Simulation summary

Within PBEsol ΔSCF on r2SCAN+rVV10 geometries, a surface Al atom (bonded to 4 O, and to Cl of the adsorbate; 1.5 Å below the adsorbate-free surface's top heavy atom) beside reacted HCl (split into Cl (on Al) and H (on O)) on amorphous Al2O3 with 7.2 OH per nm² (coverage 0.90 per nm²) (remark: its lab check passed, but had no case like this; one small patch, and a learned potential made the glass; the surface is metastable, as it has a lower form; other products may be lower) is found to have a core-level Al 2p3/2 binding-energy shift (relative to the substrate's own line) of 0.71 eV.

Within r2SCAN+rVV10, the reaction Cl* + H* → HCl(g) (recombinative desorption) at neighbouring atoms of two dimers in one row (Ge-Cl and Ge-H) on otherwise clean Ge(001)-2×1 with one Sn atom as the first atom's dimer partner (periodic surface cell, 2.56 nm²) (remark: this method missed its lab check on barriers) is found to have an activation barrier of 1.42 eV, a reverse barrier (from the adsorbed products) of 0.01 eV and an overall barrier (largest rise from any state to a later one, desorption included) of 1.82 eV.

the reaction AlH2(iPr-amd)* → AlH(iPr-amd)* + H* on Cu(111) (iPr-amd: N,N'-diisopropylacetamidinate) was studied in RPBE//rev-vdW-DF2 (remark: this method puts whole depositions too far uphill), where its reaction energy (each species adsorbed separately) equals -0.18 eV.

wurtzite ZnO with Na on 4.17% of the cation sites and Y on 4.17% of the cation sites (stress-free, one quasi-random Zn44Na2Y2O48 cell) was studied in r2SCAN+rVV10, where its effective coordination number of O equals 3.9 and its mean bond length of O equals 1.978 Å.

Within r2SCAN+rVV10, wurtzite AlN doped with 33.3% In on the cation sites ((0001) layer biaxially strained by -3%, one Al32In16N48 quasirandom cell, no configurational averaging) is found to have a density of 5.122 g/cm³, an effective polar phonon frequency (perpendicular to c) of 624 cm-1 and an effective polar phonon frequency (along c) of 590 cm-1.

Within r2SCAN on r2SCAN+rVV10 geometries, an O atom (bonded to C, and to Si of the surface) of intact adsorbed HCOOH on surface of dried amorphous SiO2, with exposed Si atoms under strain and 1.4 free OH per square nanometre (adsorption density 0.69 nm⁻²) (remark: one small patch, and a learned potential made the glass; the surface is metastable, as it has a lower form; at best metastable, as a reacted form is lower; less sure, as electrons probably drifted into a level that the hole pulls down) is found to have a Bader charge of O (with the core hole, counting its charge) of -0.75 e and an adsorbate's gain of Bader electrons with the core hole (which overstates the charge transfer) of 0.23.

trivalent Si center back-bonded to two Si atoms and one O atom near the Si(001)/SiO2 interface (1.2 Å into the Si from interface 1, total charge 0, reaction: Si• + H2O → Si-OH + H) was studied in HISS (remark: one path at one site in one model; the released atom ends up bonded, not free; an end point may not be fully relaxed; the path dips below its start; not checked against measurements), where its energy of the initial state relative to the neutral dangling bond alone and H2O in the gas equals -0.18 eV.

Within r2SCAN with HSE06 band edges, Ga replacing Zr in Pb2ZrTiO6 in R3m, rhombohedral (remark: this method missed its lab check) is found to have a highest stable charge of 1 e and a lowest stable charge of -1 e.

the aqueous reaction H2O + H8O7Si5 (SMILES O[Si]12O[SiH2]O[SiH](O[SiH2]O1)O[SiH2]O2) → H10O8Si5 (SMILES O[SiH2]O[SiH]1O[SiH2]O[Si](O)(O)O[SiH2]O1) (in pure water, 1 M undissociated molecules, continuum solvation only) was studied in r2SCAN-D4/SMD//B3LYP-D4 (remark: checked against only a few measurements), where its Gibbs energy of reaction at 25 °C equals 13.5 kJ/mol.

Within DFT-LDA, wurtzite AlN with 4.17% B and 4.17% Lu on the cation sublattice (no applied stress, one SQS realization with cell contents Al44B2Lu2N48, uniformly poled (one domain)) (remark: not checked against measurements) is found to have an elastic constant C11 of 380 GPa, an elastic constant C12 of 145 GPa, an elastic constant C13 of 121 GPa, an elastic constant C33 of 357 GPa and an elastic constant C44 of 111 GPa.

Within HSE06 on r2SCAN geometries, an O atom (bonded to 1 In, 1 Ga and 1 Zn; 3.92 Å from the defect) at interstitial H (charge -1; as a hydroxyl; nearest metals In at 2.5 Å, Zn at 2.6 Å, In at 2.6 Å, Ga at 2.8 Å and Zn at 2.8 Å) in InGaZnO4 quenched into the amorphous state at 3 K ps⁻¹ (remark: such values missed their lab check; a learned potential made the glass; it may ionize in a larger cell; metals trap two of the electrons, and in HSE06 such forms are almost never as stable as charge +1) is found to have a quadrupole coupling C_Q of ¹⁷O of 5.52 MHz.

Within HSE06 on r2SCAN geometries, an H atom (neighbours Ga at 1.79 Å (which has 3 O), Ga at 2.16 Å (4 O); nearest O at 2.32 and 2.51 Å; H at 0.910 Å) at an O vacancy holding two H (charge +1; as H2; the missing O was bonded to 4 Ga; nearest metals Ga at 1.9 Å, Ga at 2.2 Å, Ga at 2.3 Å, Ga at 2.3 Å and Ga at 3.3 Å) in amorphous In-Ga oxide (In:Ga = 1:2) (remark: a learned potential made the glass; this form is never the stable one in HSE06) is found to have a net s spin on the atom (in its PAW sphere) of 0.030 electrons.

Within r²SCAN, HfSb2 in Pnnm, orthorhombic (with b the longest axis and c the shortest) is found to have a lattice constant a of 9.946 Å, a lattice constant b of 15.054 Å and a lattice constant c of 3.895 Å. Experiment gives it a = 9.978, b = 14.989, c = 3.851 Å (diffraction, on the paper's own axes).

The reaction Hf(MeCp)2Me(OMe) → Hf(MeCp)2(OMe)* + Me* (Hf(MeCp)2Me(OMe) = methoxo(methyl)bis(methylcyclopentadienyl)hafnium) on amorphous TiO2 with 4.1×10¹⁴ OH/cm² (simulation cell cross-section 1.46 nm²) was studied in HSE06-D3(BJ)//r2SCAN+rVV10 (remark: not checked against measurements; one patch of a glass that a learned potential made), where its reaction energy (from the separated reactants to the adsorbed products, with the surface annealed) equals -1.77 eV.

An O atom (bonded to 4 In; 3.52 Å from the defect) at interstitial H (charge -1; as a hydroxyl; nearest metals In at 2.6 Å, In at 2.7 Å, In at 2.8 Å, In at 2.9 Å and In at 2.9 Å) in glassy In2O3 was studied in r²SCAN (remark: such values missed their lab check; a learned potential made the glass; it may ionize in a larger cell; metals trap two of the electrons, and in HSE06 such forms are almost never as stable as charge +1; includes a lasting rearrangement of the glass), where its quadrupole coupling C_Q of ¹⁷O equals -3.19 MHz and its field-gradient asymmetry η equals 0.35.

Within HSE06 (relaxed in HSE06), the N_O defect in a-In-Ga-Zn-O with a cation ratio of In:Ga:Zn = 5:1:6 (at an O site with original bond lengths of 1.90 and 1.93 Å (Zn–O) and 2.09 Å (In–O)) (remark: a learned potential made the glass; not checked against measurements, and a related check on crystals missed; one site in one model) is found to have a reaction energy of filling the O vacancy (negative if favourable) (from ½N2, charge 0 when empty and -1 when filled, Fermi level at the conduction band minimum) of 0.89 eV and a reaction energy of filling the O vacancy (negative if favourable) (from ½N2, charge +2 when empty and -1 when filled, Fermi level at the conduction band minimum) of 1.11 eV.

A vacant O site neighboring Ga replacing Hf in HfZrO4 in Pc, monoclinic (atomically ordered alloy, global-minimum geometry for each charge state q) was studied in DD-r2SCAN (remark: the supercell may bias an open shell's anisotropy; not checked against measurements), where its lowest principal value of the elastic dipole (positive if it expands the crystal) (charge +2, Fermi level at the valence band top) equals -9.4 eV, its middle principal value of the elastic dipole (positive if it expands the crystal) (charge +2, Fermi level at the valence band top) equals -3.3 eV and its highest principal value of the elastic dipole (positive if it expands the crystal) (charge +2, Fermi level at the valence band top) equals -0.5 eV.

C on O's site in a stack of amorphous SiO2 between W(110) electrodes with 1.8 more O per nm² (1.2 Å from the electrode's outer plane at interface 1, at a site bonded to 1 Si + 2 W, 8.8×10¹³ per cm²) was studied in LAK (remark: one site in one model; only its sign was checked against measurements), where its shift of the electron barrier (positive if the effective work function rises) equals 0.07 eV.

Within r2SCAN ΔSCF on r2SCAN+rVV10 geometries, a Cl atom (in Cl3Si; bonded to Si, and to Ru of the surface; one of 2 alike) of reacted SiCl4 (split into Cl3Si (on Ru) and Cl (on Ru)) on pristine Ru(0001) (adsorption density 0.99 nm⁻²) (remark: its lab check passed, but had no case like this; other products may be lower) is found to have a core-level Cl 2p3/2 binding energy (from the Fermi level, calibrated to one measured line) of 199.16 eV.

The B interstitial in orthorhombic Ta3N5 was studied in HSE06 + a hydrogenic model with r2SCAN's band mass (remark: a lower state may be missing; this method missed its lab check), where its transition level above valence band (+3/+2) equals 2.24 eV, its transition level below conduction band (+3/+2) equals 0.03 eV, its transition level above valence band (+2/+1) equals 2.26 eV, its transition level below conduction band (+2/+1) equals 0.01 eV, its transition level above valence band (+1/0) equals 2.27 eV and its transition level below conduction band (+1/0) equals 0.00 eV.

Within r2SCAN+rVV10, cubic zinc-blende Al0.67Sc0.33N with 8.33% of the cations substituted by Mg and 8.33% by Ti (fully relaxed, single Al24Sc16Ti4Mg4N48 SQS) (remark: not checked against measurements) is found to have an energy relative to the wurtzite phase of 121.4 meV per formula unit.

gaseous MoSCl (name: chlorosulfidomolybdenum) was studied in CCSD(T)//ωB97X-D3(BJ) (remark: not checked against measurements; spin-contaminated), where its vertical ionization energy equals 8.60 eV and its adiabatic ionization energy equals 8.27 eV.

acac* + HCOOH* → Hacac* + HCOO* on Mo(321) (Hacac: acetylacetone (enol), acac: acetylacetonate) was studied in rev-vdW-DF2 (remark: not checked against measurements), where its reaction energy (each species adsorbed separately) equals -0.13 eV.

Within DFT-LDA, Ruddlesden-Popper Sr2TiO4 with 2 Ca for Sr in 4 formula units (lowest arrangement found, stress-free, space group Cmm2, the ideal Ruddlesden-Popper cell's axes a ≤ b, single domain at 0 K and fixed strain) (remark: the same calculation in r2SCAN+rVV10 missed its lab check; a very soft mode makes the permittivity uncertain along one axis; its symmetry isn't settled) is found to have a mean static permittivity of 57.0, a static permittivity along a of 64.5, a static permittivity along b of 87.3 and a static permittivity along c of 19.2.